Sn4PbTe5 (space group R-3m, rhombohedral) by HSE -> computed direct gap Eg,dir 0.419 eV
BiHgSrK (space group F-43m, cubic) by r²SCAN -> computed direct gap Eg,dir 1.064 eV
tetragonal SrHfO3 (space group I4/mcm), +4.5% biaxial strain in the (100) plane, other dimensions held by HISS -> computed direct gap Eg,dir 6.063 eV; vs observed: SrHfO3 (Pnma): band gap = 6.1 eV (film, spectroscopic ellipsometry)
ZnCd3O4 (space group Pm, monoclinic), +5.4% shear strain between [001] and [010] by HSE -> computed direct gap Eg,dir 1.058 eV; vs observed: unstrained ZnCd3O4 (alloy, Fm-3m): optical gap = 2.8 eV
HfNa2SeO6 (space group R-3, rhombohedral) by r²SCAN -> computed direct gap Eg,dir 2.722 eV
wurtzite-stannite CdCu2SiS4, at 2.5 GPa by r²SCAN+D3(BJ)-ATM -> computed direct gap Eg,dir 1.563 eV; vs observed: CdCu2SiS4 (orthorhombic, Pmn21) at ambient pressure: band gap = 2.45 eV
β-Ga2O3 (space group C2/m, monoclinic) by GGA-PBEsol -> computed direct gap Eg,dir 2.232 eV; vs observed: smallest direct gap = 4.9 eV (β, ARPES)
SnPb2Ba3S6 (space group C2, monoclinic) by r²SCAN -> computed direct gap Eg,dir 2.240 eV
ScLaNa2SeS3 (space group Pm, monoclinic), on the lattice of Na2YScSeS3 by WC -> computed direct gap Eg,dir 1.586 eV
Sr3Al2O6 (space group I4/mmm), +0.8% biaxial strain in the (001) plane by HSE -> computed direct gap Eg,dir 3.932 eV; vs observed: unstrained Sr3Al2O6 (Pa-3): band gap = 6.3 eV
GaN (space group P4_2/mnm, tetragonal) by LAK -> computed direct gap Eg,dir 2.452 eV; vs observed: GaN (hexagonal, P63mc): band gap = 3.4 eV
Be4CsP3 (space group P4/mmm, tetragonal), +2% uniaxial strain along [100] by GAM -> computed direct gap Eg,dir 0.451 eV
Ga4PAs3 (space group Pmm2) by HLE17 -> computed direct gap Eg,dir 0.905 eV; vs observed: Ga4PAs3 (alloy, F-43m): band gap = 1.72 eV (film, photoluminescence)
WTa2HfO10 (space group P4mm, tetragonal), +1.8% shear strain between [110] and [001] by optB86b-vdW -> computed direct gap Eg,dir 1.962 eV
YRbTe2 (space group P6_3/mmc, hexagonal) by LDA (VWN) -> computed direct gap Eg,dir 2.000 eV
Pb5STe4 (space group C2/m, monoclinic) by GGA-PBEsol -> computed direct gap Eg,dir 0.553 eV